Computed values

* Ag3Au2Ni3Sn4 (space group P2/m): DFT-PBEsol (remark: doubtful: it includes the strain energy of another functional's geometry) formation enthalpy -0.06 eV per atom
* Hf2KLaO6 (space group P4/mmm), 1.5 GPa: PBEsol+D3(BJ)-ATM volume 13.4 Å3/atom
* cubic perovskite GeI3Tl: PET-OMat-S (machine-learned potential) bulk modulus K 21 GPa
* GeNb2 (space group P-3m1): DFT (LDA) formation enthalpy -0.02 eV per atom
* CdGa2O6Si (space group P-3m1): PBE+D3(BJ) orientationally averaged effective hole mass (harmonic average) 1.250 m_0
* CsCl-type iron rhodium: PBEsol+SOC magnetic moment 2.10 μ_B/atom; vs experiment: saturation moment per atom = 1.85 μB (CsCl-type, polycrystal, 52.0 at.% Rh; high-temperature ferromagnetic phase, extrapolated to 0 K, magnetization)
* SrIr2 (space group Fd-3m), -1.2% uniaxial strain along [111]: DFT-PBE strain energy 1.448 meV/atom, uniaxial stress (tension positive) -1.968 GPa
* Sn2LaNbO6 (space group P4/mmm): DFT-PBE volume 16.4 Å3/atom
* AsCs2PTi (space group Immm), lattice parameters set to Cs2ZrPAs values: DFT-PBE average nearest-neighbor distance 2.977 angstrom, Ti-site bond length averaged over the 4 nearest neighbours 2.626 angstrom
* cadmium selenide (CdSe) (space group Fm-3m): rev-vdW-DF2 volume 23.2 Å3/atom; vs experiment: CdSe (P63mc): volume = 28.05 Å³/atom (diffraction)
* Ge2O6TiZr (space group Fm-3m): DFT-PBE (remark: doubtful: it includes the strain energy of another functional's geometry) formation enthalpy -2.01 eV per atom
* MoO9Re2 (space group Cmmm): DFT-PBE (remark: doubtful) mean density of states in a window of roughly ±0.4 eV centred on EF 0.303 states/eV per atom